Task: estimate the PBEsol result for a (0001)-oriented surface of hexagonal ordered Hf0.25Zr0.75 (P6_3/mmc, no. 194) (10.2 Å slab).
Answer: DOS within ~0.2 eV of EF 1.459 states/eV per atom

Q: What does PBEsol give for a (010)-oriented surface of monoclinic IrPd2Rh (C2/m, no. 12) (5.4 Å slab)?
A: The DOS within ~0.2 eV of EF is 1.755 states/eV per atom.

Q: What does PBEsol give for a (001)-oriented surface of tetragonal C3Nb2Ta (I4/mmm, no. 139) (13.4 Å slab)?
A: The DOS within ~0.2 eV of EF is 0.311 states/eV per atom.

Task: estimate the r2SCAN result for a (010) film of Nb2As3P (about 8 Å thick (on the ordered crystal's own axes), with Bi for the outermost As).
Answer: DOS within ~0.2 eV of EF 0.459 states/eV per atom

Task: estimate the LDA+SOC result for a (101)-oriented surface of tetragonal BiNa (P4/mmm, no. 123) (8.5 Å slab).
Answer: DOS within ~0.2 eV of EF 0.398 states/eV per atom

Task: estimate the WC result for the (11-20) surface of LaAuGe (P63mc) (9.0 Å film) (remark: doubtful).
Answer: DOS within ~0.2 eV of EF 0.263 states/eV per atom

Task: estimate the LDA result for a (010) film of TiMo (about 9 Å thick ({110} on the underlying cubic axes)).
Answer: DOS within ~0.2 eV of EF 1.127 states/eV per atom

Task: estimate the PBE+SOC result for a slab cut parallel to the (110) plane of BeNi (thickness t ≈ 11 Å).
Answer: DOS within ~0.2 eV of EF 0.417 states/eV per atom

Q: What does r2SCAN give for anti-CdI2-type Ag2F?
A: The DOS within ~0.2 eV of EF is 0.113 states/eV per atom.

Q: What does PBE+D3 give for a (100)-oriented surface of monoclinic AgAl (P2/m, no. 10) (3.7 Å slab)?
A: The DOS within ~0.2 eV of EF is 0.299 states/eV per atom.

Task: estimate the r2SCAN result for a (11-20)-oriented surface of trigonal Al6CoCu2Ni (P3m1, no. 156) (4.0 Å slab).
Answer: DOS within ~0.2 eV of EF 0.637 states/eV per atom

Task: estimate the optB88-vdW result for the (10-10) surface of ZrTaN2 (P-3m1) (10.4 Å film).
Answer: DOS within ~0.2 eV of EF 0.473 states/eV per atom

Task: estimate the revPBE result for face-centered cubic Co.
Answer: DOS within ~0.2 eV of EF 1.170 states/eV per atom, ⟨vF⟩ 3.754 10⁵ m/s, spin polarisation near the Fermi level -74.07 % and maximum local spin moment 1.765 μ_B
In experiments on Co (cubic close-packed (fcc), nanocrystalline, Fm-3m), the ordered moment is 1.8 μB (film, 21.6 nm, for Co, 300 K, SQUID magnetometry).

Q: What does PBEsol give for a (100)-oriented surface of monoclinic Mo2Ta2W (C2/m, no. 12) (6.5 Å slab)?
A: The DOS within ~0.2 eV of EF is 1.188 states/eV per atom.

Task: estimate the r2SCAN result for a (100)-oriented surface of monoclinic ordered TiSi0.5Ge1.5 (C2, no. 5) (4.3 Å slab).
Answer: DOS within ~0.2 eV of EF 0.713 states/eV per atom

Task: estimate the PBEsol result for β-SiZr.
Answer: DOS within ~0.2 eV of EF 0.271 states/eV per atom and ⟨vF⟩ 4.778 10⁵ m/s

Task: estimate the PBEsol result for cubic Ag3Ti (Pm-3m, no. 221).
Answer: DOS within ~0.2 eV of EF 1.379 states/eV per atom, spin polarisation near the Fermi level 53.40 % and maximum local spin moment 1.288 μ_B

Q: What does PBE+D3(BJ) give for the (0001) surface of LiIn2 (P-3m1) (7.2 Å film)?
A: The DOS within ~0.2 eV of EF is 0.417 states/eV per atom.

Task: estimate the PBEsol result for the (010) surface of TaNbW2Mo2 (Amm2) (4.5 Å film).
Answer: DOS within ~0.2 eV of EF 1.069 states/eV per atom

Task: estimate the LDA (VWN) result for a sheet of 1T-TiSe2 (P-3m1) (4 layers).
Answer: DOS within ~0.2 eV of EF 0.323 states/eV per atom

Q: What does PBEsol give for MoP (P-6m2)?
A: The DOS within ~0.2 eV of EF is 0.392 states/eV per atom and the ⟨vF⟩ is 6.198 10⁵ m/s.

Task: estimate the PBEsol result for a (11-20)-oriented surface of trigonal CTi2 (R-3m, no. 166) (4.6 Å slab).
Answer: DOS within ~0.2 eV of EF 1.206 states/eV per atom

Q: What does PBEsol give for a (110)-oriented surface of NTi (10.4 Å slab)?
A: The DOS within ~0.2 eV of EF is 0.450 states/eV per atom.

Q: What does WC give for the (010) surface of CSi7 (Cm) (9.1 Å film)?
A: The DOS within ~0.2 eV of EF is 0.287 states/eV per atom.

Task: estimate the r2SCAN result for the (101) surface of Pt2Si (I4/mmm) (9.8 Å film).
Answer: DOS within ~0.2 eV of EF 0.271 states/eV per atom

Q: What does PBE give for a (11-20)-oriented surface of trigonal PtSeTe (P3m1, no. 156) (9.8 Å slab)?
A: The DOS within ~0.2 eV of EF is 0.300 states/eV per atom.

Q: What does LDA give for a slab cut parallel to the (111) plane of K (t ≈ 12 Å, outermost K atoms replaced with Na) (remark: doubtful)?
A: The DOS within ~0.2 eV of EF is 0.782 states/eV per atom.

Task: estimate the BLYP result for AuAg3 (R-3m).
Answer: DOS within ~0.2 eV of EF 0.246 states/eV per atom and ⟨vF⟩ 13.91 10⁵ m/s

Task: estimate the PW91 result for a slab cut parallel to the (001) plane of CoFe2 (~12 Å slab cut parallel to {110} of the cubic parent structure, with Ru occupying the outermost Fe sites).
Answer: DOS within ~0.2 eV of EF 1.430 states/eV per atom, spin polarisation near the Fermi level -22.47 % and maximum local spin moment 2.518 μ_B

Q: What does PBEsol give for a (100)-oriented surface of monoclinic Al2Cu (C2/m, no. 12) (8.0 Å slab)?
A: The DOS within ~0.2 eV of EF is 0.395 states/eV per atom.

Task: estimate the r2SCAN result for a (001)-oriented surface of orthorhombic GeSiW (Cmcm, no. 63) (11.6 Å slab).
Answer: DOS within ~0.2 eV of EF 0.559 states/eV per atom

Q: What does WC give for a (001)-oriented surface of monoclinic In2Ni3Sb2 (C2/m, no. 12) (15.4 Å slab)?
A: The DOS within ~0.2 eV of EF is 0.581 states/eV per atom.